First-principles data

| Crystal | Space group | System | Functional | Remark | Result | measured |
|---|---|---|---|---|---|---|
| monoclinic MnCrP$_8$ | C2, no. 5 | - | GGA-PBEsol | - | formation energy from the elements -0.38 eV per atom | - |
| rhombohedral InNbS$_4$ | R$\bar{3}$m, no. 166 | under an applied pressure of 5 GPa | DFT-LDA | doubtful | DOS within ~0.2 eV of E$_F$ 0.493 states/eV per atom | - |
| orthorhombic Co$_3$Ag$_3$Sn$_2$ | Pmm2, no. 25 | biaxially strained by +1% in the (100) plane | PET-OMat-S (machine-learned potential) | - | strain-induced change in total energy 0.805 meV atom⁻¹; avg. in-plane stress (+ = tension) 0.764 GPa | - |
| orthorhombic PdPt$_2$Te$_3$ | Cmc2$_1$, no. 36 | biaxially strained by +1% in the (001) plane | GGA-PBE | - | unit-cell edge length a 4.300 angstrom; b 22.46 angstrom; c-axis length 5.628 angstrom; density ρ 10.75 g/cm3; ⟨d$_{NN}$⟩ 2.812 angstrom; shortest Pd–neighbor distance in the first coordination shell 2.811 angstrom | - |
| InGaAlN3 | Cm | +2.4% biaxial strain in the (010) plane, other dimensions held | HSE06@PBE | - | calculated band gap 1.87 eV | - |
| rhombohedral BaZnF$_4$ | R$\bar{3}$m, no. 166 | - | HSE06@PBE | - | calculated lowest direct bandgap 6.489 eV | - |
| tetragonal Mg$_2$CdSbCl$_3$ | P4/mmm, no. 123 | - | PET-OMAD-S (machine-learned potential) | - | mean atomic volume 24.2 Å3/atom | - |
| monoclinic Ti$_3$SiO$_8$ | P2/m, no. 10 | biaxially strained by -3.6% in the (001) plane | GFN1-xTB (tight binding) | - | calculated band gap 1.40 eV | - |
| InGa2AlSb4 | Cm | - | GGA-PBEsol | - | shortest In–neighbor distance in the first coordination shell 2.775 angstrom; distance from indium to the furthest atom in its first coordination sphere 2.806 angstrom | - |
| Cs2LiBiBr6 | P4/mmm | - | SevenNet-0 (machine-learned potential) | - | bulk modulus K 18 GPa | - |
| monoclinic MnVO$_4$ | P2$_1$/c, no. 14 | - | DFT-LDA | - | net magnetic moment μ 0.55 Bohr magnetons per atom | - |
| AuCu3-type ScIn$_3$ | Pm$\bar{3}$m, no. 221 | - | GGA-PBE | - | mean atomic volume 23.4 Å3/atom | volume = 22.18 Å³/atom (diffraction) |
| orthorhombic SnSi$_2$Ge$_3$ | Imm2, no. 44 | biaxially strained by +1.2% in the (001) plane | GGA-PBE | - | mean atomic volume 24.7 Å3/atom | - |
| BaSrMnWO6 | #216 | - | PBE+U | - | net magnetic moment μ 0.50 Bohr magnetons per atom | - |
| monoclinic YScGaN$_3$ | Cm, no. 8 | - | GGA-PBEsol | - | formation energy from the elements -1.29 eV per atom | - |
| rhombohedral Zn$_2$HfSnO$_6$ | R3, no. 146 | - | GGA-PBEsol | without LO-TO splitting | highest optical phonon frequency at Γ 720 cm⁻¹ | - |
| CaSnS2 | Cmmm | - | r2SCAN meta-GGA | - | formation energy from the elements -1.44 eV per atom | - |
| monoclinic TaWMoP$_3$ | Cm, no. 8 | biaxially strained by -1% in the (100) plane | GGA-PBE | - | DOS within ~0.2 eV of E$_F$ 0.492 states/eV per atom; strain-induced change in total energy 3.975 meV atom⁻¹; avg. in-plane stress (+ = tension) -4.149 GPa | - |
| trigonal Cd$_2$SeTe | P3m1, no. 156 | - | PBE+D3(BJ) | - | calculated lowest direct bandgap 0.345 eV | - |
| tetragonal Sc$_3$Ga$_2$N$_5$ | I4/mmm, no. 139 | - | DFT-LDA | - | calculated lowest direct bandgap 0.226 eV | - |
| rhombohedral GaAlPSb | R3m, no. 160 | biaxially strained by +3% in the (10$\bar{1}$0) plane | HSE06 hybrid DFT | doubtful: the step to a band edge, which was taken from another method's bands, may not hold here | calculated band gap 0.53 eV | - |
| hexagonal WMoP2Br2 | P-6m2 | pressurized to 2 GPa | PBE+D3(BJ) | - | mean atomic volume 17.5 Å3/atom | - |
| trigonal In$_3$GaSe$_2$S$_2$ | P3m1, no. 156 | - | PET-OMAD-S+D3(BJ) (machine-learned potential) | - | mean atomic volume 24.9 Å3/atom | - |
| InSbSeTe$_2$ | - | nanosheet | PBE+D3(BJ) | doubtful | CBM depth below vacuum 4.29 eV | - |
| CHf2MoN2 | Imm2, #44 | - | PET-OMat-S (machine-learned potential) | - | mean atomic volume 11.4 Å3/atom | - |
| MgZnPI | P3m1 | at 8 GPa | GGA-PBE | - | effective mass of electrons 0.20 mₑ | - |
| trigonal ZrSiC$_2$ | P3m1, no. 156 | - | r2SCAN meta-GGA | doubtful: it includes the strain energy of another functional's geometry | formation energy from the elements -0.16 eV per atom | - |
| monoclinic HfVO$_4$ | P2$_1$, no. 4 | - | GGA-PBEsol | - | net magnetic moment μ 0.17 Bohr magnetons per atom | - |
| 33R-SiC | R3m | -1.5% uniaxial strain along [11-20] | PET-OMat-S (machine-learned potential) | - | mean atomic volume 10.4 Å3/atom | unstrained SiC (P3m1): volume = 10.33 Å³/atom (diffraction) |
| YScTa2O8 | P2 | -1.6% uniaxial strain along [010] | mBJ | - | calculated band gap 5.34 eV | - |
| monoclinic MnSbSe$_2$I | C2/m, no. 12 | nonmagnetic calculation | r2SCAN meta-GGA | - | E − E$_{FM}$ (FM-initialized reference) 2720 meV per Mn atom | - |
| rhombohedral ZnCdSn$_2$O$_6$ | R3, no. 146 | +2.4% axial strain in the [0001] direction | GGA-PBE | - | average lateral strain -0.436 % | - |